Computed values

We ran DFT (PBEsol) on CdZnS2 [P-4m2] (+2.25% biaxial strain in the (001) plane, other dimensions held) (remark: without LO-TO splitting) and found that its maximum zone-center phonon frequency (no LO-TO splitting) is 286 1/cm.
When Mg2PCl [No. 160] is calculated with PBE+D3(BJ) (remark: without LO-TO splitting), the maximum zone-center phonon frequency (no LO-TO splitting) is 400 1/cm.
When SiGe7 [No. 38] is calculated with PET-MAD-S 1.6 (machine-learned potential) (remark: without LO-TO splitting), the maximum zone-center phonon frequency (no LO-TO splitting) is 378 1/cm.
We ran PET-OMAD-S (machine-learned potential) on MgSnN2 [P3m1] (at 20 GPa) (remark: without LO-TO splitting) and found that its maximum zone-center phonon frequency (no LO-TO splitting) is 730 1/cm.
When hexagonal close-packed Sn (external pressure of 3 GPa) is calculated with GFN1-xTB (tight binding) (remark: without LO-TO splitting), the maximum zone-center phonon frequency (no LO-TO splitting) is 243 1/cm. When Sn (beta-Sn, body-centred tetragonal, I41/amd) at ambient pressure is measured, the highest zone-centre phonon is 125.1 cm⁻¹ (300 K, Raman scattering).
When WO3 [Pm-3m] (-3% uniaxial strain along [110], other dimensions held) is calculated with DFT (PBE) (remark: without LO-TO splitting), the maximum zone-center phonon frequency (no LO-TO splitting) is 647 1/cm.
We ran DFT (PBEsol) on ZnO (remark: without LO-TO splitting) and found that its maximum zone-center phonon frequency (no LO-TO splitting) is 532 1/cm. Measurements on it find a highest zone-centre phonon of 551.7 cm⁻¹ (single crystal, 10 K, inelastic neutron scattering).
When ZnTe [No. 181] (+2.25% biaxial strain parallel to (0001)) is calculated with DFT (PBEsol) (remark: without LO-TO splitting), the maximum zone-center phonon frequency (no LO-TO splitting) is 197 1/cm. In the lab, unstrained ZnTe (zinc blende, F-43m) shows a highest zone-centre phonon of 177 cm⁻¹ (single crystal, 300 K, off-resonance Raman).